## GeSn2N4 [P2_1/m], [001] axis strained uniaxially by +3%
PBEsol results
remark: doubtful
harmonic mean of the directional hole effective masses: 3.718 m₀

## Sc5AlN6 [P-6m2]
WC results
volume per atom: 12.7 Å3/atom

## 4H-SiC [P6_3mc], (0001) biaxial strain, ε = +1.5%
PBE results
remark: without LO-TO splitting
top zone-centre optical mode: 881 cm-1
observed: unstrained SiC (3-layer polytype, F-43m): highest zone-centre phonon 795 cm⁻¹ (Raman)

## AlB2N2P [Cm]
HSE06@PBE results
computed minimum vertical band gap: 2.921 eV